## MgCd₂HgS₄ (I-42m)
rMS-RPBEl results
volume per atom: 25.6 Å3/atom

## Cd₅Pb₂S₆Se (R3m)
DFT (r2SCAN) results
volume per atom: 28.4 Å3/atom

## Ge₇Si (P-4m2), biaxially strained by -0.8% in the (001) plane
DFT-PBEsol results
volume per atom: 22.4 Å3/atom

## C₄H₉N₇ (P2₁/m)
r²SCAN+D3(BJ) results
volume per atom: 8.8 Å3/atom
experiment: volume 9.42 Å³/atom (273 K, diffraction)

## Bi2Te3 (Fdd2), -2% biaxial strain in the (100) plane
PET-OMat-S (machine-learned potential) results
remark: doubtful: it relaxed to a cell whose proportions differ from the given one's by over 8%
volume per atom: 38.0 Å3/atom
experiment: unstrained Bi2Te3 (R-3m): volume 33.87 Å³/atom (diffraction)

## Cs₂CuAuI₆ (I4/mmm)
PET-OMAD-S (machine-learned potential) results
volume per atom: 38.3 Å3/atom

## VHfCN (R3m), ε_[1-100] = +1.5%, uniaxial
DFT (r2SCAN) results
volume per atom: 10.5 Å3/atom

## Ti₃Ni₂Zn (P4/mmm)
DFT-PBEsol results
volume per atom: 13.7 Å3/atom

## VMoB (Cmcm)
DFT-PBEsol results
volume per atom: 11.1 Å3/atom

## Ag (Pm-3n)
DFT (r2SCAN) results
volume per atom: 17.8 Å3/atom
experiment: Ag (Fm-3m): volume 16.87 Å³/atom (diffraction)

## Fe₃PdPtNi₇ (Pmmm)
HSE12s results
remark: doubtful: the cell isn't fully relaxed
volume per atom: 13.1 Å3/atom

## Zr₅Se₄ (I4/m), ε_[110] = -2%, uniaxial
PET-MAD-S 1.6 (machine-learned potential) results
volume per atom: 22.2 Å3/atom

## TaWTiS6 (Cm)
r²SCAN+D3(BJ) results
volume per atom: 18.8 Å3/atom

## NbV₅ (Cmmm)
MACE-MPA-0 (machine-learned potential) results
volume per atom: 14.2 Å3/atom

## Ba₅AuZn₄ (P4/mmm), ε_[100] = +0.75%, uniaxial
PET-MAD-S 1.6 (machine-learned potential) results
volume per atom: 33.3 Å3/atom

## Pt₂Co₅Ni₃ (P3m1)
BEEF-vdW results
volume per atom: 12.3 Å3/atom

## Ba₂Zn₇Cd (P-4m2)
PET-OMat-S (machine-learned potential) results
remark: doubtful: it relaxed to a cell whose proportions differ from the given one's by over 8%
volume per atom: 23.6 Å3/atom

## RhIn₂ (Fm-3m)
AM05 results
volume per atom: 20.7 Å3/atom

## Hf₂ZrTiO₈ (C2/m), biaxially strained by +1.5% in the (001) plane
DFT-PBEsol results
volume per atom: 12.0 Å3/atom

## Ag3AlGa2S6 (P31c)
PET-OMat-S (machine-learned potential) results
volume per atom: 19.3 Å3/atom

## ZnInGaSe₃Te (P1), P1-ordered, unlike-pair fraction 50%
DFT-PBEsol results
volume per atom: 26.8 Å3/atom

## VPt4Si5 (P3m1)
hybrid DFT (HSE06) results
volume per atom: 15.9 Å3/atom

## Mg₃Zn₃S₅Se (P1)
PET-OMAD-S (machine-learned potential) results
volume per atom: 21.4 Å3/atom

## KMnVF₆ (P312), biaxially strained by -2% in the (0001) plane
hybrid DFT (HSE06) results
volume per atom: 16.1 Å3/atom